crystal; space group; system; functional; remark; result; experiment
dititanium carbide; P3̄m1, no. 164; -; HSEsol; doubtful: it includes the strain energy of another functional's geometry; energy relative to the Fd-3m structure 53.66 meV/atom; -
silver orthothiophosphate; Pmn2₁, no. 31; biaxially strained by -0.5% in the (100) plane; DFT (r2SCAN); -; volume 21.4 Å³ per atom; unstrained Ag3PS4 (Pmn21): volume 21.32 Å³/atom (diffraction)
AlInPd₂; P4/mmm, no. 123; -; TPSS; -; energy of formation -0.71 eV per atom; -
Bi₃Al₃K₂CsH₃; R3, no. 146; -; WC; -; calculated band gap 0.71 eV; -
Be2CuGaSe4; I-42m; -; PBEsol+D3(BJ); without LO-TO splitting; top optical phonon 531 cm⁻¹; -
Mg₇CdO₈; P3m1, no. 156; -; DFT (PBEsol); -; static permittivity 6.6; -
rhombohedral BaBiO3; R-3; -; PET-MAD-S 1.6 (machine-learned potential); -; volume 16.5 Å³ per atom; volume 16.58 Å³/atom (diffraction)
rock-salt zinc monoxide; -; biaxially strained by +0.75% in the (110) plane; DFT (PBEsol); -; "energy relative to the unstrained cell 0.627 meV/atom; mean in-plane stress, positive in tension 2.201 GPa"; -
Sn₃S₄Se₂; C2/m, no. 12; -; DFT (LDA); -; calculated smallest direct gap 0.789 eV; -
Be₄Cd₂SOTe₄; C2, no. 5; -; hybrid DFT (HSE06); -; calculated band gap 1.59 eV; -
TiLaP₂; R3̄m, no. 166; -; PET-OMAD-S (machine-learned potential); without LO-TO splitting; top optical phonon 319 cm⁻¹; -
PtZnSb; F4̄3m, no. 216; -; PET-MAD-S 1.6 (machine-learned potential); without LO-TO splitting; top optical phonon 151 cm⁻¹; -
LiHg2BSe4; I-4; +3% biaxial strain in the (001) plane, other dimensions held; DFT (PBEsol); doubtful; static permittivity 20.0; -
Lu₄Si₃GeS₄; I4̄2m, no. 121; -; MACE-MPA-0 (machine-learned potential); -; "shear modulus (Hill average) 64.50 GPa; Young's modulus (Hill average) 161.5 GPa; highest zone-centre vibration of the computed cell 290.5 cm⁻¹; energy of mixing from LuGeS and LuSiS in the P4/nmm structure 0.101 meV/atom; Poisson's ratio (Hill average) 0.252; longitudinal speed of sound in a polycrystal 5.176 km/s"; -
ZrO2; Pbca; -; DFT (r2SCAN); -; "lowest optical phonon at the zone centre (negative if imaginary) 98.83 cm⁻¹; mean electronic relative permittivity 4.430; long-wavelength refractive index (mean over directions) 2.105"; ZrO2 (phase not stated): electronic permittivity 4.8 (refractive index squared), refractive index 2.1 (at 633 nm)
PdTa; P4/nmm, no. 129; -; mBEEF; -; "density of states within about 0.2 eV of the Fermi level 0.513 states/eV per atom; mean Fermi velocity 4.822 10⁵ m/s"; -
ZnGa2SeSTe2; P1; -; DFT (r2SCAN); -; "density 5.082 g/cm³; mean distance to the nearest neighbour 2.427 Å; lattice constant a 5.685 Å; lattice constant b 5.796 Å; lattice constant c 6.864 Å; mean distance from S to its 3 nearest neighbours 2.333 Å"; -
iridium diboride; Pmmn, no. 59; -; DFT (r2SCAN); -; density of states within about 0.2 eV of the Fermi level 0.261 states/eV per atom; -
potassium tellurate(VI); I4/mmm, no. 139; -; DFT (PBEsol); -; volume 15.0 Å³ per atom; K2TeO4 (Pnma): volume 18.52 Å³/atom (diffraction)
Al₆Ga₂Ru; P6̄2m, no. 189; -; PBEsol+DMFT; -; "largest lasting moment of a d shell in the paramagnet 0.054 μB; largest instantaneous moment of a d shell 1.371 μB; mass enhancement of the quasiparticles 1.026"; -
Co₃Si; Pm3̄m, no. 221; -; PBEsol+SOC; -; net moment 0.67 μB per atom; -
V₄NbHf; F4̄3m, no. 216; -; DFT (r2SCAN); -; volume 15.6 Å³ per atom; -
Ga₂MgSiN₄; I4̄2m, no. 121; -; PET-OMAD-S (machine-learned potential); -; "shear modulus (Hill average) 92.08 GPa; Young's modulus (Hill average) 235.8 GPa; elastic constant C11 273.2 GPa; elastic constant C12 124.3 GPa; elastic constant C13 150.8 GPa; elastic constant C33 215.3 GPa"; -
Co₆RhPd₃; Amm2, no. 38; -; BEEF-vdW; doubtful: it includes the strain energy of another functional's geometry; energy of mixing from Rh2Co3 and Pd2Co3 in the I4/mmm structure 12.55 meV/atom; -